DFT results

* orthorhombic LiO3 (lithium ozonide) (Imm2, #44), [010], [100] shear strain component = +2.4%: MS0 electronic density of states near the Fermi level (within about 0.2 eV) 0.200 states/eV per atom, average electron speed at the Fermi level 3.369 10⁵ m/s, strain energy Es 0.511 meV per atom, shear component of the stress tensor 0.685 GPa
* tetragonal Sn3SeTe2 (I4/mmm, #139), +1% [001] uniaxial strain: r²SCAN lattice parameter along the a axis 4.428 Å, unit-cell parameter c 18.93 Å, D_calc 6.176 g/cc, average nearest-neighbor distance ⟨dNN⟩ 3.079 Å, min. Sn–1NN distance 3.025 Å, d_max from Sn to its first coordination shell 3.262 Å
* fergusonite lanthanum niobate (C2/c, #15), [100], [010] shear strain component = +1.5%: HSE computed electronic band gap 5.47 eV; vs experimental value: unstrained LaNbO4 (monoclinic fergusonite, C2/c): band gap 4.35 eV (powder, UV-vis diffuse reflectance)
* InGaSc5Sb7 (R3m): r²SCAN mh* (harmonic average over directions) 0.251 m_e
* orthorhombic Cd3FeGe2O8 (Pmc21, #26): PBE+U largest local magnetic moment (spin contribution) 3.760 μ_B
* BaCdTiSe4 (P21/m), +2% biaxial strain in the (100) plane, other dimensions held: r²SCAN average nearest-neighbor distance ⟨dNN⟩ 2.561 Å, min. Ti–1NN distance 2.392 Å, d_max from Ti to its first coordination shell 2.398 Å
* orthorhombic hafnium zirconium ruthenium germanide (HfZr2Ru4Ge4) (Immm, #71): HISS electronic density of states near the Fermi level (within about 0.4 eV) 0.397 states/eV per atom
* orthorhombic Lu2Cu2SrPbS6 (Amm2, #38): HSE D_calc 6.295 g/cc, average nearest-neighbor distance ⟨dNN⟩ 2.504 Å, lattice parameter along the a axis 10.06 Å, b 3.897 Å, unit-cell parameter c 12.98 Å, average distance from the S site to the atoms in its nearest-neighbour shell 2.516 Å